First-principles data

At the vdW-DF-C09 level, MgTe (P42/mnm) (-0.5% uniaxial strain along [100]) shows a calculated smallest direct gap of 2.504 eV. Experiment gives unstrained MgTe (F-43m) a band gap of 3.5 eV (quoted in the Experimental column of Table 1).
According to DFT-HSE06, MgAg2ZrSe4 (I-4) (+1.2% biaxial strain in the (001) plane) has a calculated smallest direct gap of 3.034 eV, a hole mass (harmonic mean over directions) of 1.072 m_e, an energy relative to the unstrained cell of 0.825 meV/atom and a mean in-plane stress, positive in tension of 0.392 GPa.
According to GW (G0W0 from HSE06), In₂La₂O₄I₃Br (I4mm) has a calculated smallest direct gap of 2.068 eV.
According to DFT-HSE06, Sr4Hf3O10 (I4/mmm) (+0.5% biaxial strain in the (110) plane) has a calculated smallest direct gap of 5.563 eV.
At the DFT-HSE06 level, Na2SrO2 (P-3m1) shows a calculated smallest direct gap of 4.239 eV.
At the DFT-HSE06 level, BaSn₂O₅ (barium tin oxide) (C2/m) shows a calculated smallest direct gap of 3.292 eV.
According to PBE0, MgPb₃Sn₂Se₆ (magnesium lead tin selenide) (P3m1) (remark: doubtful) has a calculated smallest direct gap of 0.885 eV.
At the DFT-PBEsol level, CaPb2O5 (P-1) shows a calculated smallest direct gap of 0.686 eV.
According to DD-r2SCANH, spinel cadmium indate (Fd3̄m) has a calculated smallest direct gap of 3.215 eV.
According to DFT-HSE06, Ga₂Zn₆Ag₃BO₁₂ (I222) has a calculated smallest direct gap of 1.680 eV.
According to DFT-HSE06, Cu₂CdHfSe₄ (copper cadmium hafnium selenide) (I4̄2m) (+0.5% axial strain in the [001] direction) has a calculated smallest direct gap of 2.123 eV, an energy relative to the unstrained cell of 0.044 meV/atom and a uniaxial stress, positive in tension of 0.163 GPa.
At the DFT-r2SCAN level, Al₂Cd₂S₂Se₃ (P3̄m1) shows a calculated smallest direct gap of 1.359 eV.
According to DFT-HSE06, Sr₃As₂ (strontium arsenide) (P3̄m1) has a calculated smallest direct gap of 1.393 eV and a hole mass (harmonic mean over directions) of 0.325 m_e.
According to B1WC, YAuTe₂ (yttrium gold telluride) (P3̄m1) (keeping the YAgTe₂ lattice) has a calculated smallest direct gap of 1.379 eV.
At the DFT (LDA) level, Ge₄SiC₃ (Pmm2) (P = 2 GPa) (remark: doubtful: the gap is so narrow that the bands may be crossed or inverted) shows a calculated smallest direct gap of 0.447 eV.
According to DFT (LDA), ZnLuAlSe₄ (zinc lutetium aluminum selenide) (I4̄) (P = 4 GPa) has a calculated smallest direct gap of 1.804 eV.
According to DFT-HSE06, Sn₅S₂SeTe₂ (I4mm) has a calculated smallest direct gap of 0.546 eV and a median energy of the optical transitions of 1.629 eV.
At the evGW@r2SCAN level, PdSe₅SF₂ (P1) shows a calculated smallest direct gap of 2.324 eV.
At the PBEsol+SOC level, TiSiO₄ (titanium orthosilicate) (I4̄m2) shows a calculated smallest direct gap of 2.375 eV.
According to HSE06+D3, C6N4 (P21/c) has a calculated smallest direct gap of 3.307 eV.
According to DFT (LDA), ZrSnS₄ (zirconium tin sulfide) (Imm2) has a calculated smallest direct gap of 0.918 eV.
At the DFT-HSE06 level, HgMg3Se3Te (P3m1) shows a calculated smallest direct gap of 1.287 eV.
According to DFT (LDA), Cd₂Pb₄O₄BrCl₃ (P1) ((010) plane strained biaxially by -0.75%) has a calculated smallest direct gap of 2.376 eV.
According to DFT-HSE06, Sr₂CdSb₂ (strontium cadmium antimonide) (Cmc2₁) (keeping the Ba₂CdSb₂ lattice) has a calculated smallest direct gap of 0.968 eV.
At the TASK level, Al₅Ga₃N₈ (aluminum gallium nitride) (C222) (-1.5% axial strain in the [100] direction) shows a calculated smallest direct gap of 3.847 eV.
At the DFT-r2SCAN level, TlInF₆ (thallium indium fluoride) (R3̄) (keeping the TlGaF₆ lattice) shows a calculated smallest direct gap of 3.575 eV.
According to DFT-HSE06, Ge₅Se₄Te (I4/mmm) has a calculated smallest direct gap of 0.172 eV.
According to DFT (LDA), AgGaTeS (I212121) (on the lattice of AgInTeS) (remark: doubtful: the gap is so narrow that the bands may be crossed or inverted) has a calculated smallest direct gap of 0.066 eV.
At the mTASK level, alpha-Zn3P2 (P42/nmc) (-3% biaxial strain in the (001) plane) shows a calculated smallest direct gap of 0.881 eV. Experiment gives unstrained Zn3P2 (P42/nmc) a band gap of 1.5 eV (300 K, direct).
According to DFT-HSE06, Be₄HgSe₂Te₃ (R3m) has a calculated smallest direct gap of 0.983 eV.
According to DFT-r2SCAN, Bi2SbAsS6Se2 (P1) (on the lattice of In2SbAsS6Se2) has a calculated smallest direct gap of 1.798 eV.
At the HISS+SOC level, C₁₂H₁₂N₂S₂ (P1̄) (P = 3 GPa) shows a calculated smallest direct gap of 3.782 eV.